According to PBE+D3(BJ), bismuth monoselenide (P2$_1$/c) has an average DOS within approximately ±0.2 eV of the Fermi level of 0.346 states/eV per atom and an energy difference ΔE with respect to the P$\bar{3}$m1 phase of 135.4 meV per atom. At the PBE level, HfSnTe4 (P3m1, trigonal) (remark: doubtful: it includes the strain energy of another functional's geometry) shows a formation energy of -0.4 eV per atom. According to rev-vdW-DF2, WMoS$_2$Se$_2$ (R3m) (P = 3 GPa) has a theoretical energy gap of 0.4 eV. In experiments on WMoS2Se2 (alloy, P63/mmc), the optical gap is 1.74 eV (nanostructure, UV-Vis absorbance). According to rVV10, cobalt phosphorus trisulfide (C2) (remark: not the ground state) has a theoretical energy gap of 0.0 eV. At the HSE06@PBE level, Al$_4$GeO$_8$ (C2/m) (cell parameters taken from Ga$_4$GeO$_8$) shows a theoretical energy gap of 4.9 eV. At the LDA level, Y$_3$Sc$_2$Al$_3$N$_8$ (Cm) shows a harmonic average of the effective mass of holes over crystal directions of 0.704 m_e. According to LDA+SOC, Al$_4$P$_3$As (P$\bar{4}$m2) ((001)-plane biaxial strain: +1.5%) has a theoretical smallest valence-to-conduction band gap at the same k-point of 1.272 eV. According to PBEsol, TiPb2C3 (P3m1) has an average DOS within approximately ±0.2 eV of the Fermi level of 0.556 states/eV per atom.